Simulation summary

Task: estimate the HSE12s result for the (11-20) surface of RbLiPdF6 (space group P312) (7.9 Å film).
Answer: calculated Eg (direct) 1.009 eV

Q: What does HSE give for a (100)-oriented surface of cesium rubidium thallium antimonide CsRbTlSb (space group Imm2) (9.2 Å thin film)?
A: The calculated Eg (direct) is 0.835 eV.

Q: What does r²SCAN give for the (110) surface of Ga3PAs2 (space group Cmc21) (11.6 Å film)?
A: The calculated Eg (direct) is 1.830 eV.

Task: estimate the HSE result for a (010)-oriented surface of yttrium nickel bromide Y6NiBr10 (space group P-1) (8.1 Å thin film).
Answer: calculated Eg (direct) 1.190 eV

Task: estimate the HSE result for the (001) surface of Ag2SbF8 (space group C2/m) (8.8 Å film).
Answer: calculated Eg (direct) 0.793 eV

Q: What does DFT-LDA give for the lithium rhodium selenide LiRhSe2 (space group P-3m1)?
A: The calculated Eg (direct) is 0.531 eV.

Q: What does DFT-LDA give for the (11-20) surface of AlBNP (space group P3m1) (4.7 Å film)?
A: The calculated Eg (direct) is 1.483 eV.

Task: estimate the MS-PBEl result for a (100)-oriented surface of cesium magnesium chloride Cs2MgCl4 (space group I4/mmm) (10.1 Å thin film).
Answer: calculated Eg (direct) 5.032 eV

Q: What does MS0 give for the (110) surface of BeZnS2 (space group I-42d) (7.2 Å film)?
A: The calculated Eg (direct) is 4.091 eV.

Task: estimate the BEEF-vdW result for lead monoxide (PbO) (space group Pnma).
Answer: calculated Eg (direct) 1.975 eV
Experiment gives PbO (P4/nmm) a smallest direct gap of 2.84 eV (300 K, optical absorption).

Task: estimate the GGA-PBEsol result for strontium trisulfide (SrS3) (space group P-421m).
Answer: calculated Eg (direct) 1.394 eV

Q: What does HSE12+SOC give for BaAlSiF (space group P4/nmm) (remark: doubtful: the k-mesh, or the interpolation on it, may be too coarse)?
A: The calculated Eg (direct) is 0.226 eV.